First-principles data

Hf6NiSb2 (P-62m) by a learned potential, harmonic, on a structure that the potential relaxed and DFT didn't => lowest optical phonon at Γ (negative if imaginary) by a learned potential 89 cm⁻¹, highest phonon at Γ without the LO shift by a learned potential 223 cm⁻¹, lowest phonon among the waves that double the cell (negative if imaginary) by a learned potential 59 cm⁻¹, most imaginary phonon (negative, or 0 if there is none) by a learned potential 0 cm⁻¹, top of the phonon spectrum by a learned potential 240 cm⁻¹, mean phonon frequency by a learned potential 131 cm⁻¹
Hf2Sb3Te (Cm, No. 8) by a learned potential, harmonic, on a structure that the potential relaxed and DFT didn't => lowest optical phonon at Γ (negative if imaginary) by a learned potential 84 cm⁻¹, highest phonon at Γ without the LO shift by a learned potential 186 cm⁻¹, lowest phonon among the waves that double the cell (negative if imaginary) by a learned potential 45 cm⁻¹, most imaginary phonon (negative, or 0 if there is none) by a learned potential 0 cm⁻¹, top of the phonon spectrum by a learned potential 187 cm⁻¹, mean phonon frequency by a learned potential 124 cm⁻¹
La3AlO6 (Cmc2_1, No. 36) by a learned potential, harmonic, on a structure that the potential relaxed and DFT didn't => lowest optical phonon at Γ (negative if imaginary) by a learned potential 71 cm⁻¹, highest phonon at Γ without the LO shift by a learned potential 724 cm⁻¹, lowest phonon among the waves that double the cell (negative if imaginary) by a learned potential 51 cm⁻¹, most imaginary phonon (negative, or 0 if there is none) by a learned potential 0 cm⁻¹, top of the phonon spectrum by a learned potential 760 cm⁻¹, mean phonon frequency by a learned potential 329 cm⁻¹
delafossite LaCuO2 (R-3m, No. 166) by a learned potential, harmonic, on a structure that the potential relaxed and DFT didn't => lowest optical phonon at Γ (negative if imaginary) by a learned potential 118 cm⁻¹, highest phonon at Γ without the LO shift by a learned potential 655 cm⁻¹, lowest phonon among the waves that double the cell (negative if imaginary) by a learned potential 30 cm⁻¹, most imaginary phonon (negative, or 0 if there is none) by a learned potential 0 cm⁻¹, top of the phonon spectrum by a learned potential 719 cm⁻¹, mean phonon frequency by a learned potential 277 cm⁻¹; vs measured: highest zone-centre phonon = 652 cm⁻¹ (3-layer polytype, powder, Raman)
BaMn2O4 (P2_1/m, No. 11) by a learned potential, harmonic, on a structure that the potential relaxed and DFT didn't => lowest optical phonon at Γ (negative if imaginary) by a learned potential 76 cm⁻¹, highest phonon at Γ without the LO shift by a learned potential 644 cm⁻¹, lowest phonon among the waves that double the cell (negative if imaginary) by a learned potential 43 cm⁻¹, most imaginary phonon (negative, or 0 if there is none) by a learned potential 0 cm⁻¹, top of the phonon spectrum by a learned potential 699 cm⁻¹, mean phonon frequency by a learned potential 332 cm⁻¹
Hf2Si (I4/mcm) by a learned potential, harmonic, on a structure that the potential relaxed and DFT didn't => lowest optical phonon at Γ (negative if imaginary) by a learned potential 109 cm⁻¹, highest phonon at Γ without the LO shift by a learned potential 343 cm⁻¹, lowest phonon among the waves that double the cell (negative if imaginary) by a learned potential 81 cm⁻¹, most imaginary phonon (negative, or 0 if there is none) by a learned potential 0 cm⁻¹, top of the phonon spectrum by a learned potential 344 cm⁻¹, mean phonon frequency by a learned potential 188 cm⁻¹
Dy3GaO6 (Cmc2_1, No. 36) by a learned potential, harmonic, on a structure that the potential relaxed and DFT didn't => lowest optical phonon at Γ (negative if imaginary) by a learned potential 76 cm⁻¹, highest phonon at Γ without the LO shift by a learned potential 676 cm⁻¹, lowest phonon among the waves that double the cell (negative if imaginary) by a learned potential 61 cm⁻¹, most imaginary phonon (negative, or 0 if there is none) by a learned potential 0 cm⁻¹, top of the phonon spectrum by a learned potential 678 cm⁻¹, mean phonon frequency by a learned potential 323 cm⁻¹
Li2ZrWO6 (R3, No. 146) by a learned potential, harmonic, on a structure that the potential relaxed and DFT didn't => lowest optical phonon at Γ (negative if imaginary) by a learned potential 155 cm⁻¹, highest phonon at Γ without the LO shift by a learned potential 909 cm⁻¹, lowest phonon among the waves that double the cell (negative if imaginary) by a learned potential 84 cm⁻¹, most imaginary phonon (negative, or 0 if there is none) by a learned potential 0 cm⁻¹, top of the phonon spectrum by a learned potential 925 cm⁻¹, mean phonon frequency by a learned potential 379 cm⁻¹
Ag2(NO3)Cl (Pnma, No. 62) by a learned potential, harmonic, on a structure that the potential relaxed and DFT didn't => lowest optical phonon at Γ (negative if imaginary) by a learned potential -67 cm⁻¹, highest phonon at Γ without the LO shift by a learned potential 1433 cm⁻¹, lowest phonon among the waves that double the cell (negative if imaginary) by a learned potential -66 cm⁻¹, most imaginary phonon (negative, or 0 if there is none) by a learned potential -67 cm⁻¹, top of the phonon spectrum by a learned potential 1433 cm⁻¹
LiBeAs (P4/nmm, No. 129) by a learned potential, harmonic, on a structure that the potential relaxed and DFT didn't => lowest optical phonon at Γ (negative if imaginary) by a learned potential 119 cm⁻¹, highest phonon at Γ without the LO shift by a learned potential 579 cm⁻¹, lowest phonon among the waves that double the cell (negative if imaginary) by a learned potential 61 cm⁻¹, most imaginary phonon (negative, or 0 if there is none) by a learned potential 0 cm⁻¹, top of the phonon spectrum by a learned potential 582 cm⁻¹, mean phonon frequency by a learned potential 287 cm⁻¹
Tl2CS3 (C2/c, No. 15) by a learned potential, harmonic, on a structure that the potential relaxed and DFT didn't => lowest optical phonon at Γ (negative if imaginary) by a learned potential 32 cm⁻¹, highest phonon at Γ without the LO shift by a learned potential 930 cm⁻¹, lowest phonon among the waves that double the cell (negative if imaginary) by a learned potential 18 cm⁻¹, most imaginary phonon (negative, or 0 if there is none) by a learned potential 0 cm⁻¹, top of the phonon spectrum by a learned potential 941 cm⁻¹, mean phonon frequency by a learned potential 244 cm⁻¹
Mn3SiC (Cmcm) by a learned potential, harmonic, on a structure that the potential relaxed and DFT didn't => lowest optical phonon at Γ (negative if imaginary) by a learned potential 135 cm⁻¹, highest phonon at Γ without the LO shift by a learned potential 652 cm⁻¹, lowest phonon among the waves that double the cell (negative if imaginary) by a learned potential 76 cm⁻¹, most imaginary phonon (negative, or 0 if there is none) by a learned potential 0 cm⁻¹, top of the phonon spectrum by a learned potential 654 cm⁻¹, mean phonon frequency by a learned potential 311 cm⁻¹
LiNi4Si (Cmmm, No. 65), element: Ni by a learned potential, harmonic, on a structure that the potential relaxed and DFT didn't => lowest optical phonon at Γ (negative if imaginary) by a learned potential 172 cm⁻¹, highest phonon at Γ without the LO shift by a learned potential 548 cm⁻¹, lowest phonon among the waves that double the cell (negative if imaginary) by a learned potential 94 cm⁻¹, most imaginary phonon (negative, or 0 if there is none) by a learned potential 0 cm⁻¹, top of the phonon spectrum by a learned potential 550 cm⁻¹, mean phonon frequency by a learned potential 264 cm⁻¹
Ba2SmBiO6 (C2/m, No. 12) by a learned potential, harmonic, on a structure that the potential relaxed and DFT didn't => lowest optical phonon at Γ (negative if imaginary) by a learned potential 52 cm⁻¹, highest phonon at Γ without the LO shift by a learned potential 690 cm⁻¹, lowest phonon among the waves that double the cell (negative if imaginary) by a learned potential -13 cm⁻¹, top of the phonon spectrum by a learned potential 691 cm⁻¹
Hf2C (P-3m1, No. 164) by a learned potential, harmonic, on a structure that the potential relaxed and DFT didn't => lowest optical phonon at Γ (negative if imaginary) by a learned potential 131 cm⁻¹, highest phonon at Γ without the LO shift by a learned potential 579 cm⁻¹, lowest phonon among the waves that double the cell (negative if imaginary) by a learned potential 36 cm⁻¹, most imaginary phonon (negative, or 0 if there is none) by a learned potential 0 cm⁻¹, top of the phonon spectrum by a learned potential 620 cm⁻¹, mean phonon frequency by a learned potential 280 cm⁻¹
Ba4P2O (Cmce, No. 64) by a learned potential, harmonic, on a structure that the potential relaxed and DFT didn't => lowest optical phonon at Γ (negative if imaginary) by a learned potential -14 cm⁻¹, highest phonon at Γ without the LO shift by a learned potential 404 cm⁻¹, lowest phonon among the waves that double the cell (negative if imaginary) by a learned potential -18 cm⁻¹, most imaginary phonon (negative, or 0 if there is none) by a learned potential -18 cm⁻¹, top of the phonon spectrum by a learned potential 405 cm⁻¹
Ag2HgGeSeS3 (Cm, No. 8) by a learned potential, harmonic, on a structure that the potential relaxed and DFT didn't => lowest optical phonon at Γ (negative if imaginary) by a learned potential 17 cm⁻¹, highest phonon at Γ without the LO shift by a learned potential 396 cm⁻¹, lowest phonon among the waves that double the cell (negative if imaginary) by a learned potential 15 cm⁻¹, most imaginary phonon (negative, or 0 if there is none) by a learned potential 0 cm⁻¹, top of the phonon spectrum by a learned potential 414 cm⁻¹, mean phonon frequency by a learned potential 170 cm⁻¹
Zr2AlSi (Amm2), element: Zr by a learned potential, harmonic, on a structure that the potential relaxed and DFT didn't => lowest optical phonon at Γ (negative if imaginary) by a learned potential 155 cm⁻¹, highest phonon at Γ without the LO shift by a learned potential 416 cm⁻¹, lowest phonon among the waves that double the cell (negative if imaginary) by a learned potential 85 cm⁻¹, most imaginary phonon (negative, or 0 if there is none) by a learned potential 0 cm⁻¹, top of the phonon spectrum by a learned potential 417 cm⁻¹, mean phonon frequency by a learned potential 240 cm⁻¹
Ag2MgSnS4 (P-42m) by a learned potential, harmonic, on a structure that the potential relaxed and DFT didn't => lowest optical phonon at Γ (negative if imaginary) by a learned potential 28 cm⁻¹, highest phonon at Γ without the LO shift by a learned potential 358 cm⁻¹, lowest phonon among the waves that double the cell (negative if imaginary) by a learned potential 27 cm⁻¹, most imaginary phonon (negative, or 0 if there is none) by a learned potential 0 cm⁻¹, top of the phonon spectrum by a learned potential 392 cm⁻¹, mean phonon frequency by a learned potential 195 cm⁻¹
LaPd2Al2 (P4/nmm, No. 129) by a learned potential, harmonic, on a structure that the potential relaxed and DFT didn't => lowest optical phonon at Γ (negative if imaginary) by a learned potential 64 cm⁻¹, highest phonon at Γ without the LO shift by a learned potential 302 cm⁻¹, lowest phonon among the waves that double the cell (negative if imaginary) by a learned potential 32 cm⁻¹, most imaginary phonon (negative, or 0 if there is none) by a learned potential 0 cm⁻¹, top of the phonon spectrum by a learned potential 302 cm⁻¹, mean phonon frequency by a learned potential 164 cm⁻¹
Sr3MgZn3 (Imm2, No. 44) by a learned potential, harmonic, on a structure that the potential relaxed and DFT didn't => lowest optical phonon at Γ (negative if imaginary) by a learned potential 56 cm⁻¹, highest phonon at Γ without the LO shift by a learned potential 213 cm⁻¹, lowest phonon among the waves that double the cell (negative if imaginary) by a learned potential 30 cm⁻¹, most imaginary phonon (negative, or 0 if there is none) by a learned potential 0 cm⁻¹, top of the phonon spectrum by a learned potential 222 cm⁻¹, mean phonon frequency by a learned potential 101 cm⁻¹
ZnNiMnO4 (P4_322, No. 95) by a learned potential, harmonic, on a structure that the potential relaxed and DFT didn't => lowest optical phonon at Γ (negative if imaginary) by a learned potential 124 cm⁻¹, highest phonon at Γ without the LO shift by a learned potential 714 cm⁻¹, lowest phonon among the waves that double the cell (negative if imaginary) by a learned potential 78 cm⁻¹, most imaginary phonon (negative, or 0 if there is none) by a learned potential 0 cm⁻¹, top of the phonon spectrum by a learned potential 720 cm⁻¹, mean phonon frequency by a learned potential 388 cm⁻¹
GeSb4S7 (P-3m1, No. 164) by a learned potential, harmonic, on a structure that the potential relaxed and DFT didn't => lowest optical phonon at Γ (negative if imaginary) by a learned potential -31 cm⁻¹, highest phonon at Γ without the LO shift by a learned potential 294 cm⁻¹, lowest phonon among the waves that double the cell (negative if imaginary) by a learned potential -84 cm⁻¹, most imaginary phonon (negative, or 0 if there is none) by a learned potential -84 cm⁻¹, top of the phonon spectrum by a learned potential 294 cm⁻¹
CaSb3O7 (Pnma, No. 62) by a learned potential, harmonic, on a structure that the potential relaxed and DFT didn't => lowest optical phonon at Γ (negative if imaginary) by a learned potential -347 cm⁻¹, highest phonon at Γ without the LO shift by a learned potential 754 cm⁻¹, lowest phonon among the waves that double the cell (negative if imaginary) by a learned potential -324 cm⁻¹, most imaginary phonon (negative, or 0 if there is none) by a learned potential -347 cm⁻¹, top of the phonon spectrum by a learned potential 754 cm⁻¹